First-principles data

cesium hexabromobismuthate(III) (P4_2/m, tetragonal) by r2SCAN+rVV10 => average volume per atom 38 Å³ per atom
V6ON (R-3), no spin by r2SCAN meta-GGA => average volume per atom 11 Å³ per atom
NaIn3Se3 (Pnnm, orthorhombic) by r2SCAN+rVV10 => average volume per atom 27 Å³ per atom
BST 50/50 (Cm, monoclinic) by r2SCAN meta-GGA => average volume per atom 12 Å³ per atom
Li6SrIn (R-3m, rhombohedral) by r2SCAN meta-GGA => average volume per atom 25 Å³ per atom
NaSn2(AsO4)3 (R-3c, rhombohedral) by r2SCAN+rVV10 => average volume per atom 15 Å³ per atom
CsNbMoO6 (P4_1, tetragonal) by r2SCAN meta-GGA => average volume per atom 16 Å³ per atom
LaHCl (P4/nmm) by r2SCAN meta-GGA => average volume per atom 19 Å³ per atom
Li3Co5O10 (C2/m, monoclinic) by r2SCAN+U => average volume per atom 9 Å³ per atom
TiIrGe (Pnma) by r2SCAN meta-GGA => average volume per atom 15 Å³ per atom
Th3Sb2Te (P4/mmm, tetragonal) by r2SCAN meta-GGA => average volume per atom 29 Å³ per atom
LaHfSbO6 (P312, trigonal) by HSE06 hybrid DFT => average volume per atom 14 Å³ per atom
Yb2InSn2 (Cmmm, orthorhombic) by r2SCAN meta-GGA => average volume per atom 26 Å³ per atom
TiSnO3 (P-31m, trigonal) by r2SCAN+rVV10 => average volume per atom 20 Å³ per atom
KLiTiO3 (C2/c, monoclinic) by HSE06 hybrid DFT => average volume per atom 13 Å³ per atom
LiCu2Ge (Fm-3m) by r2SCAN meta-GGA => average volume per atom 12 Å³ per atom [lab value: volume = 12.78 Å³/atom (diffraction)]